DFT results

an ordered Sc0.6Ga0.2Al0.2N(010) slab in Imm2, No. 44 (film thickness 6.6 Å) was studied in vdW-DF-cx (remark: doubtful: it includes the strain energy of another functional's geometry), where its surface energy equals 1.45 J/m².
Within r2SCAN+rVV10, a Ti5TaCo6(010) slab in Cmmm, No. 65 (film thickness 12.5 Å) (remark: doubtful: it includes the strain energy of another functional's geometry) is found to have a surface energy of 2.58 J/m².
CaPdCd in Pnma, No. 62 was studied in r2SCAN+D3(BJ)-ATM, where its density of states within about 0.4 eV of the Fermi level equals 0.400 states/eV per atom.
Ti on a lattice site (Ti_W) (14-fold site) in beta-wolfram (with 12.5% titanium) was studied in DFT-PBEsol, where its density of states within about 0.4 eV of the Fermi level equals 0.656 states/eV per atom.
Within hybrid DFT (HSE06), P substituting for N (site 2 of 4) in Hf2Ti3CN4 in I4mm (1 in 20) (remark: doubtful: it includes the strain energy of another functional's geometry) is found to have a substitution energy of 4.35 eV.
Within MACE-MPA-0 (machine-learned potential), Zn substituting for Si (6-fold site) in Zr2Ni12Si7 in P-3 (1 in 14) is found to have a substitution energy of 0.89 eV.
Within DFT-PBEsol, a Ga atom occupying a Co lattice site (Ga_Co) in D019 MoCo3 (substituted fraction x = 1/18) is found to have a substitution energy of 0.08 eV.
Within HSEsol, a Fe6CoPt2Ni(110) slab in P4mm, No. 99 (film thickness 3.8 Å) is found to have a work function of 4.81 eV.
a Cs2TaBr6(110) slab in Fm-3m, No. 225 (film thickness 7.5 Å) was studied in MACE-MPA-0 (machine-learned potential), where its surface energy equals 0.08 J/m².
HfZrCo2Zn in Imm2, No. 44 was studied in WC (remark: doubtful: it includes the strain energy of another functional's geometry), where its energy of mixing from Hf2Co2Zn and Zr2Co2Zn in the Immm structure equals 1.439 meV/atom.
Within mBEEF, a Rh atom occupying a Nb lattice site (Rh_Nb) in cubic columbium carbide (substituted fraction x = 1/27) is found to have a density of states within about 0.4 eV of the Fermi level of 0.384 states/eV per atom.
Si substituting for O (4-fold site) in fergusonite YNbO4 in C2/c (1 in 16) was studied in hybrid DFT (HSE06), where its theoretical widest gap near the Fermi level equals 2.515 eV and its theoretical gap between filled and empty levels equals 1.416 eV. Experimentally, YNbO4 (C2/c) has an optical gap of 4.4 eV (at an unstated temperature, from Tauc plots of transmittance, on a single crystal).
YbGa2Al2 in I4/mmm, No. 139 was studied in r2SCAN+SOC, where its density of states within about 0.2 eV of the Fermi level equals 0.858 states/eV per atom.
Neutral interstitial C (C_i) in Si8C7Ge in F-43m, No. 216 (supercell of 64 atoms) was studied in DFT-PBEsol (remark: doubtful: the moment doesn't fit the electron count, so bands are partly filled on this k-mesh), where its theoretical gap between filled and empty levels equals 0.000 eV.
Within DFT-PBEsol, a Cd atom occupying a Zn lattice site (Cd_Zn) in BaLa2ZnO5 in I4/mcm, No. 140 (substituted fraction x = 1/4) is found to have a substitution energy of 1.60 eV.
an ordered GaP0.6As0.4(100) slab in C2, No. 5 (film thickness 17.5 Å) was studied in DFT-PBEsol, where its surface energy equals 1.14 J/m².
A Mg atom occupying an Ag lattice site (Mg_Ag) in hexagonal silver nickel oxide in P63/mmc, No. 194 (substituted fraction x = 1/8) was studied in DFT (r2SCAN), where its density of states within about 0.4 eV of the Fermi level equals 0.378 states/eV per atom, its spin polarisation near the Fermi level equals 99.02 %, its net spin moment of the cell equals 9 μB and its largest spin moment on one atom equals 1.188 μB.
a La3Ni4Si2(010) slab in C2/m, No. 12 (film thickness 4.0 Å) was studied in DFT (r2SCAN), where its surface energy equals 1.27 J/m².
Neutral interstitial H (H_i) in ordered Si0.5Ge0.5 in R3, No. 146 (Si-rich environment, 48 atoms per supercell) was studied in LAK (remark: doubtful: it includes the strain energy of another functional's geometry), where its formation energy equals 1.64 eV.
The (100) surface of NdNi2Ge2 in I4/mmm (8.1 Å film) was studied in DFT-PBEsol, where its net magnetic moment equals 0.70 μB per atom.
a ScHf2Zr3N6(010) slab in C2/m, No. 12 (film thickness 4.8 Å) was studied in DFT-PBEsol, where its surface energy equals 3.28 J/m².
Within LAK, a Sn atom occupying a Ge lattice site (Sn_Ge) in pyrite-type GeN2 (substituted fraction x = 1/8) is found to have a theoretical widest gap near the Fermi level of 3.029 eV and a theoretical gap between filled and empty levels of 3.029 eV.
A Ba atom occupying a Sr lattice site (Ba_Sr) in Sr2Pt3AgSb4 in C222, No. 21 (substituted fraction x = 1/6) was studied in DFT (r2SCAN), where its density of states within about 0.4 eV of the Fermi level equals 0.366 states/eV per atom.
Within PET-OMat-S (machine-learned potential), RhAg5Au3 in Imm2 is found to have a shear modulus (Hill average) of 29.05 GPa, a Young's modulus (Hill average) of 80.26 GPa, a highest zone-centre vibration of the computed cell of 150.9 cm⁻¹, an energy of mixing from RhAu8 and RhAg8 in the I4/mmm structure of -42.05 meV/atom, a Poisson's ratio (Hill average) of 0.382 and a longitudinal speed of sound in a polycrystal of 3.404 km/s.